{"compound": "zinc-blende SiGe", "method": "GGA-PBEsol", "atomic volume [Å³/atom]": 21.4}
{"compound": "Hf₄ZrSe₁₀", "space_group": "P-3m1, trigonal", "system": "ε_biax = +2.4% in the (0001) plane", "method": "MACE-MPA-0+D3(BJ) (machine-learned potential)", "atomic volume [Å³/atom]": 25.1}
{"compound": "BeLu₂P₂S", "space_group": "P-6m2, hexagonal", "method": "GGA-PBE", "atomic volume [Å³/atom]": 23.9}
{"compound": "AlGa3P3As", "space_group": "Cm", "method": "MACE-MPA-0 (machine-learned potential)", "atomic volume [Å³/atom]": 21.5}
{"compound": "Hf₂ZrMoN₄", "space_group": "P3m1, trigonal", "system": "ε_biax = -2% in the (0001) plane", "method": "PET-OMat-S (machine-learned potential)", "atomic volume [Å³/atom]": 11.5}
{"compound": "TiHfCN", "space_group": "P4/mmm, tetragonal", "system": "ε_biax = -1% in the (001) plane", "method": "r²SCAN", "atomic volume [Å³/atom]": 10.9}
{"compound": "PbTe", "space_group": "P63/mmc", "method": "r²SCAN+rVV10", "atomic volume [Å³/atom]": 34.7, "lab value": "PbTe (Fm-3m): volume 33.90 Å³/atom (diffraction)"}
{"compound": "K₄SrSe₂F₂", "space_group": "P4/mmm, tetragonal", "system": "-1.2% [001] uniaxial strain", "method": "PBE+D3(BJ)", "atomic volume [Å³/atom]": 35.5}
{"compound": "β-pyrochlore CsW₂O₆", "system": "ε_biax = -1% in the (001) plane", "method": "PET-OMat-S (machine-learned potential)", "atomic volume [Å³/atom]": 15.9}
{"compound": "AsIn₃O₆", "space_group": "R3, rhombohedral", "method": "SevenNet-0 (machine-learned potential)", "atomic volume [Å³/atom]": 13.3}
{"compound": "V₃WO₈", "space_group": "P2/m, monoclinic", "method": "SevenNet-l3i5 (machine-learned potential)", "remark": "doubtful: it relaxed to a cell whose proportions differ from the given one's by over 8%", "atomic volume [Å³/atom]": 11.0}
{"compound": "Pd3Cu3Ge2", "space_group": "R-3m", "system": "at 4 GPa", "method": "PET-OMAD-S (machine-learned potential)", "atomic volume [Å³/atom]": 13.1}
{"compound": "Nb2Se5", "space_group": "I4/mmm", "system": "at 1 GPa", "method": "GFN1-xTB (tight binding)", "remark": "doubtful: it relaxed to a cell whose proportions differ from the given one's by over 8%", "atomic volume [Å³/atom]": 36.6}
{"compound": "SbTaCl8", "space_group": "P2", "method": "PBE+D3(BJ)", "atomic volume [Å³/atom]": 28.9}
{"compound": "NbMoO₅", "space_group": "I4mm, tetragonal", "method": "revPBE", "atomic volume [Å³/atom]": 18.8}
{"compound": "GeSi₂O₆", "space_group": "C222, orthorhombic", "system": "ε_biax = +2.25% in the (001) plane", "method": "MACE-MPA-0+D3(BJ) (machine-learned potential)", "atomic volume [Å³/atom]": 14.9}
{"compound": "rhombohedral BaTiO3", "space_group": "R3m", "system": "+2% uniaxial strain along [0001]", "method": "PET-OMat-S (machine-learned potential)", "atomic volume [Å³/atom]": 13.8, "lab value": "unstrained BaTiO3 (R3m): volume 12.84 Å³/atom (diffraction)"}
{"compound": "AuSbV2O7", "space_group": "C2", "system": "+3% biaxial strain in the (001) plane", "method": "GGA-PBEsol", "atomic volume [Å³/atom]": 15.4}
{"compound": "NiAs-type NiTe", "space_group": "P63/mmc", "system": "-0.5% biaxial strain in the (0001) plane", "method": "SevenNet-l3i5 (machine-learned potential)", "atomic volume [Å³/atom]": 18.4, "lab value": "unstrained NiTe (P63/mmc): volume 18.15 Å³/atom (diffraction)"}
{"compound": "GeSi₃", "space_group": "Cm, monoclinic", "system": "ε_biax = -3% in the (001) plane", "method": "PET-OMAD-S (machine-learned potential)", "atomic volume [Å³/atom]": 19.7}
{"compound": "Sr2CaMoO6", "space_group": "Fm-3m", "system": "at 3 GPa", "method": "GGA-PBEsol", "atomic volume [Å³/atom]": 13.6, "lab value": "Sr2CaMoO6 (P21/c) at ambient pressure: volume 13.79 Å³/atom (diffraction)"}
{"compound": "γ-TiCu", "method": "GGA-PBEsol", "atomic volume [Å³/atom]": 13.8, "lab value": "volume 14.22 Å³/atom (diffraction)"}
{"compound": "KBaI3", "space_group": "P4/mbm", "method": "r²SCAN", "atomic volume [Å³/atom]": 55.0}
{"compound": "Ba₄BiAs", "space_group": "Cmcm, orthorhombic", "system": "ε_biax = +0.75% in the (100) plane", "method": "PET-OMAD-S (machine-learned potential)", "atomic volume [Å³/atom]": 40.2}
{"compound": "2H-CuGaO₂", "space_group": "P6₃/mmc, hexagonal", "system": "ε_biax = +3% in the (0001) plane", "method": "WC", "atomic volume [Å³/atom]": 11.5, "lab value": "unstrained CuGaO2 (R-3m): volume 11.32 Å³/atom (diffraction)"}
{"compound": "TiTaMo₂", "space_group": "Fm-3m, cubic", "method": "EAM (force field)", "atomic volume [Å³/atom]": 16.5}
{"compound": "Mg3ZnS4", "space_group": "Cm", "method": "LDA", "atomic volume [Å³/atom]": 21.5}
{"compound": "zinc-blende ZnS", "space_group": "F-43m, cubic", "method": "PBE+D3(BJ)", "atomic volume [Å³/atom]": 19.3, "lab value": "volume 19.09 Å³/atom (diffraction)"}
{"compound": "face-centered cubic Cu", "system": "+1.6% [111] uniaxial strain", "method": "EAM (force field)", "atomic volume [Å³/atom]": 11.9, "lab value": "unstrained Cu (Fm-3m): volume 11.83 Å³/atom (diffraction)"}
{"compound": "MgZnO₂", "space_group": "P3m1, trigonal", "system": "ordered, space group P3m1, 50% unlike pairs", "method": "LDA", "atomic volume [Å³/atom]": 11.6}
{"compound": "DyFe₄Ge₂", "space_group": "P4₂/mnm, tetragonal", "method": "GGA-PBE", "atomic volume [Å³/atom]": 14.2}
{"compound": "WSeTe", "space_group": "P-6m2, hexagonal", "method": "r²SCAN+D3(BJ)", "atomic volume [Å³/atom]": 22.9}